{"compound": "Pd3Ge", "space_group": "I4/mcm", "method": "MS1", "DOS within ~0.4 eV of EF [states/eV per atom]": 0.340}
{"compound": "Ca₂SrBaP₂O", "space_group": "I4mm", "system": "+1% uniaxial strain along [001], other dimensions held", "method": "HISS", "softest optical mode frequency at q = 0 (negative if unstable) [cm⁻¹]": 83.88}
{"compound": "Pb₂HfGeO₈", "space_group": "Cmm2", "method": "DFT-LDA", "hole conductivity effective mass (directional harmonic mean) [m_0]": 1.706}
{"compound": "YTi2Mn3", "space_group": "P4/mmm", "method": "DFT (PBEsol)", "lattice parameter along the a axis [Å]": 3.070, "c-axis length [Å]": 9.451, "volumetric mass density [g/cm3]": 6.513, "nearest-neighbor distance averaged over all atoms [Å]": 2.607}
{"compound": "orthorhombic antimony triselenide", "system": "-3% biaxial strain in the (100) plane, other dimensions held", "method": "HSE06+D3", "computed Eg [eV]": 1.2, "measured": "unstrained Sb2Se3 (orthorhombic, Pnma): band gap = 1.2 eV (0 K, approximate)"}
{"compound": "Mg₃LiKO₄", "space_group": "Cm", "method": "DFT (PBEsol)", "softest optical mode frequency at q = 0 (negative if unstable) [cm⁻¹]": 104.9, "average high-frequency dielectric constant": 3.074, "directionally averaged long-wavelength refractive index": 1.753}
{"compound": "CrNbN", "space_group": "P4/nmm", "system": "+2% uniaxial strain along [001]", "method": "HSE06 hybrid DFT", "softest optical mode frequency at q = 0 (negative if unstable) [cm⁻¹]": 144.6}
{"compound": "RuCoNbSi₂", "space_group": "I4̄m2", "system": "on the lattice of NbCoNiSi2", "method": "DFT (PBEsol)", "softest optical mode frequency at q = 0 (negative if unstable) [cm⁻¹]": 151.5}
{"compound": "Ga₂Ir", "space_group": "P6̄2m", "method": "rev-vdW-DF2", "average volume per atom [Å³ per atom]": 15, "measured": "Ga2Ir (Cmcm): volume = 15.32 Å³/atom (diffraction)"}
{"compound": "CuNi₄Sc", "space_group": "F4̄3m", "system": "at 2 GPa", "method": "r2SCAN meta-GGA", "average volume per atom [Å³ per atom]": 12}
{"compound": "AuSbAs2", "space_group": "I-42d", "method": "MACE-MPA-0 (machine-learned potential)", "ΔHf [eV atom⁻¹]": 0.1}
{"compound": "LaLuCN2O2", "space_group": "P3m1", "method": "DD-r2SCANH", "computed Eg [eV]": 5.9}
{"compound": "HgCdC₄N₄S₄", "space_group": "I4̄", "method": "OFR2", "ΔHf [eV atom⁻¹]": 0.1}
{"compound": "V₃S₂", "space_group": "I4/mmm", "method": "HSE06+D3(BJ)", "remark": "doubtful: it relaxed to a cell whose proportions differ from the given one's by over 8%", "softest optical mode frequency at q = 0 (negative if unstable) [cm⁻¹]": 125.3}
{"compound": "SnPt₂Ti₂Si", "space_group": "P4̄m2", "method": "mTASK", "remark": "doubtful", "effective mass of electrons [m_0]": 1.20}
{"compound": "L12 Mn₃Ge", "method": "r2SCAN meta-GGA", "magnetization M [μ_B/atom]": 2.3, "measured": "Mn3Ge (D0_22, I4/mmm): saturation moment per atom = 0.23 μB (298 K, composition Mn3.4Ge)"}